| Compound | Space group | System | lab value | Method | Remark | Result |
|---|---|---|---|---|---|---|
| As4 Si2 Sr3 | C2/c, No. 15 | - | volume = 26.78 Å³/atom (diffraction) | r²SCAN | - | volume per atom 27.1 Å³/atom |
| Rh48 Ti1 W15 | Fmm2, No. 42 | - | - | r²SCAN | - | bulk modulus 309 GPa |
| Ge3 Si1 | P$\bar{4}$m2, No. 115 | (110) facet | - | r2SCAN+rVV10 | - | specific surface energy 1.46 J/m² |
| orthorhombic terbium manganite | - | O self-interstitial (O$_{\mathrm{i}}$) | - | r²SCAN | 4f moments left out | O–host binding energy for a single guest atom -1.56 eV; ΔV on adding one O atom 3.0 Å^3; difference in total cell magnetic moment (with minus without one interstitial O atom) 2 Bohr magnetons; magnitude of the relaxation volume of a single O interstitial 3.03 Å^3 |
| La2Pd4Al3 | Cmce | (130) surface | - | r²SCAN | - | specific surface energy 1.17 J/m² |
| Mg2ZrO4 | P4122 | - | - | HSE06 | - | calculated VBM–CBM gap 6.38 eV |
| Cd1 O4 Rb6 | P6$_{3}$mc, No. 186 | - | - | a fit to the RPA's screening (on r2SCAN's bands) | - | inverse screening length μ 1.29 Å⁻¹ |
| calcium monoaluminate-II | - | H interstitial (H$_{\mathrm{i}}$) | - | SCAN | - | H–host binding energy for a single guest atom -2.34 eV; ΔV on adding one H atom 1.2 Å^3; difference in total cell magnetic moment (with minus without one interstitial H atom) 1 Bohr magnetons |